{"compound": "Hf6In5Sb", "space_group": "Cmmm, No. 65", "method": "DFT-r2SCAN", "density of states within about 0.4 eV of the Fermi level [states/eV per atom]": 0.546}
{"compound": "V3Ir4Al8", "space_group": "Pm-3m, No. 221", "system": "neutral Ir vacancy (Vac_Ir) (14-fold site), 30 atoms/cell", "method": "MS-PBEl", "remark": "doubtful: the result may owe much to the strain of another method's geometry", "density of states within about 0.4 eV of the Fermi level [states/eV per atom]": 0.432, "spin polarisation near the Fermi level [%]": 11.83, "net spin moment of the cell [μB]": 4.341, "largest spin moment on one atom [μB]": 0.808}
{"compound": "Pd6Al5", "space_group": "C2/m, No. 12", "system": "Cd substituting for Pd (Cd_Pd) (13-fold site), substitution level 1/18", "method": "r²SCAN+SOC", "remark": "doubtful: a label or description may not fit the structure that was computed", "density of states within about 0.4 eV of the Fermi level [states/eV per atom]": 0.366}
{"compound": "BaSc2Pt2", "space_group": "I4/mmm, No. 139", "system": "Zr substituting for Sc (Zr_Sc), substitution level 1/10", "method": "DFT-HSE06", "remark": "doubtful: the average over energy may be far from the value at the Fermi level itself, and can even change the other way", "density of states within about 0.4 eV of the Fermi level [states/eV per atom]": 0.694}
{"compound": "AlGa", "space_group": "Amm2, No. 38", "system": "Cd substituting for Al (Cd_Al) (next to 8 Al and 2 Ga), substitution level 1/15", "method": "DFT-PBEsol", "density of states within about 0.4 eV of the Fermi level [states/eV per atom]": 0.375}
{"compound": "Ti3VC3", "space_group": "Cmcm, No. 63", "method": "DFT-r2SCAN", "density of states within about 0.4 eV of the Fermi level [states/eV per atom]": 0.428}
{"compound": "Ge5Te6", "space_group": "C2/m, No. 12", "system": "Sb substituting for Ge (Sb_Ge) (site 1 of 3), substitution level 1/15", "method": "DFT-HSE06", "density of states within about 0.4 eV of the Fermi level [states/eV per atom]": 0.431}
{"compound": "Zr5Rh2Pt", "space_group": "Fmmm, No. 69", "system": "neutral Rh vacancy (V_Rh), 32 atoms/cell", "method": "DFT-PBEsol", "density of states within about 0.4 eV of the Fermi level [states/eV per atom]": 1.102}
{"compound": "purple plague (AuAl2)", "space_group": "Fm-3m", "system": "Ir substituting for Al, 1 in 16", "method": "DFT-HSE06", "density of states within about 0.4 eV of the Fermi level [states/eV per atom]": 0.305}
{"compound": "WV3SeTe7", "space_group": "R3m", "system": "neutral W-on-Te antisite (site 6 of 7), 36-atom cell", "method": "SOGGA", "density of states within about 0.4 eV of the Fermi level [states/eV per atom]": 0.511, "spin polarisation near the Fermi level [%]": -8.08, "net spin moment of the cell [μB]": 4.947, "largest spin moment on one atom [μB]": 0.903}
{"compound": "Ti6MoCo5", "space_group": "Immm, No. 71", "method": "DFT-PBEsol", "density of states within about 0.4 eV of the Fermi level [states/eV per atom]": 0.893, "spin polarisation near the Fermi level [%]": 12.71, "largest spin moment on one atom [μB]": 0.622}
{"compound": "Z-phase NbCrN", "method": "DFT-PBEsol", "density of states within about 0.4 eV of the Fermi level [states/eV per atom]": 0.392}
{"compound": "SrMg4Ge3", "space_group": "P4/mmm, No. 123", "system": "Ca substituting for Sr (Ca_Sr), substitution level 1/4", "method": "optB88-vdW", "density of states within about 0.4 eV of the Fermi level [states/eV per atom]": 0.165}
{"compound": "V2Sn2SSe7", "space_group": "Cm, No. 8", "system": "P substituting for Se (P_Se) (site 5 of 7), P doping level: 7.14%", "method": "r²SCAN+D3(BJ)", "density of states within about 0.4 eV of the Fermi level [states/eV per atom]": 0.406, "spin polarisation near the Fermi level [%]": 44.38, "net spin moment of the cell [μB]": 3.217, "largest spin moment on one atom [μB]": 1.286}
{"compound": "Rh3Sn", "space_group": "Pm-3m, No. 221", "method": "WC+SOC", "density of states within about 0.4 eV of the Fermi level [states/eV per atom]": 1.119}
{"compound": "Mn3Ge", "space_group": "P63/mmc", "measured": "ordered moment = 2.5 μB (for Mn, roughly, at 100 K, by neutron diffraction, on a powder)", "method": "WC", "density of states within about 0.4 eV of the Fermi level [states/eV per atom]": 1.139, "spin polarisation near the Fermi level [%]": 27.87, "largest spin moment on one atom [μB]": 1.624}
{"compound": "Ca3Y", "space_group": "P4/nmm, No. 129", "system": "neutral Ca vacancy (V_Ca) (site 1 of 3), 32 atoms/cell", "method": "DFT-r2SCAN", "density of states within about 0.4 eV of the Fermi level [states/eV per atom]": 1.219}
{"compound": "Ti8ZnSb2", "space_group": "P-1, No. 2", "method": "DFT-r2SCAN", "density of states within about 0.4 eV of the Fermi level [states/eV per atom]": 1.037}
{"compound": "Sr2Ga3", "space_group": "Cmcm, No. 63", "method": "BLYP", "density of states within about 0.4 eV of the Fermi level [states/eV per atom]": 0.575}
{"compound": "HfZr2TiN4", "space_group": "P3m1, No. 156", "system": "neutral N vacancy (V_N) (next to 3 Hf and 3 Zr), 32 atoms/cell", "method": "HSE03", "density of states within about 0.4 eV of the Fermi level [states/eV per atom]": 0.291}
{"compound": "MoPtNi2", "space_group": "I4/mmm, No. 139", "system": "neutral Ni vacancy (V_Ni), 32 atoms/cell", "method": "DFT-PBEsol", "density of states within about 0.4 eV of the Fermi level [states/eV per atom]": 0.855}
{"compound": "Mo3Si4", "space_group": "I4/mmm, No. 139", "system": "neutral Mo vacancy (V_Mo) (10-fold site), 35 atoms/cell", "method": "DFT-r2SCAN", "density of states within about 0.4 eV of the Fermi level [states/eV per atom]": 0.291}
{"compound": "TiNiAl3", "space_group": "Cmcm", "method": "MVS", "density of states within about 0.4 eV of the Fermi level [states/eV per atom]": 0.600}
{"compound": "MnFeSi", "space_group": "P-62m", "system": "Al substituting for Fe, 11.1% Al", "method": "HISS", "density of states within about 0.4 eV of the Fermi level [states/eV per atom]": 0.230, "spin polarisation near the Fermi level [%]": -2.31, "net spin moment of the cell [μB]": 46.25, "largest spin moment on one atom [μB]": 3.720}
{"compound": "BaPt3Cu2", "space_group": "P6/mmm, No. 191", "method": "optPBE-vdW", "density of states within about 0.4 eV of the Fermi level [states/eV per atom]": 0.519}
{"compound": "Pd2Pt", "space_group": "P-1, No. 2", "method": "DFT-PBEsol", "density of states within about 0.4 eV of the Fermi level [states/eV per atom]": 1.641}
{"compound": "MgIr4Zn2Ga", "space_group": "P4/mmm", "system": "Si substituting for Ga, 1 in 4", "method": "DFT-r2SCAN", "density of states within about 0.4 eV of the Fermi level [states/eV per atom]": 0.441}
{"compound": "SrAg2Zn", "space_group": "R3m, No. 160", "system": "neutral interstitial Ag (Ag_i), 32 atoms/cell", "method": "DFT (LDA)", "density of states within about 0.4 eV of the Fermi level [states/eV per atom]": 0.420}
{"compound": "diiron boride (Fe2B)", "space_group": "I4/mcm, No. 140", "measured": "ordered moment = 1.9 μB (tetragonal CuAl2-type, for Fe)", "method": "DFT-r2SCAN", "density of states within about 0.4 eV of the Fermi level [states/eV per atom]": 0.462, "spin polarisation near the Fermi level [%]": -44.66, "largest spin moment on one atom [μB]": 2.500}
{"compound": "La5Si2Sb", "space_group": "Fmmm", "method": "HISS", "remark": "doubtful: the cells may differ in a second way, such as a distortion that only some of them made, so their differences needn't come from the stated change", "density of states within about 0.4 eV of the Fermi level [states/eV per atom]": 0.962}
{"compound": "TiTaC", "space_group": "R3m, No. 160", "system": "neutral Ti on the Ta site (Ti_Ta) (site 1 of 2), 24 atoms/cell", "method": "HSEsol", "density of states within about 0.4 eV of the Fermi level [states/eV per atom]": 0.438}
{"compound": "KAg2", "space_group": "P63/mmc", "system": "Hf substituting for K, 1 in 12", "method": "DFT-r2SCAN", "density of states within about 0.4 eV of the Fermi level [states/eV per atom]": 0.369}